Computed values

BiSCl in Pnma (on the lattice of BiSBr) was studied in r2SCAN+D4, where its theoretical minimum vertical band gap equals 2.265 eV. In the lab, unstrained BiSCl (Pnma) shows a band gap of 1.89 eV (experimental value quoted from Springer Materials).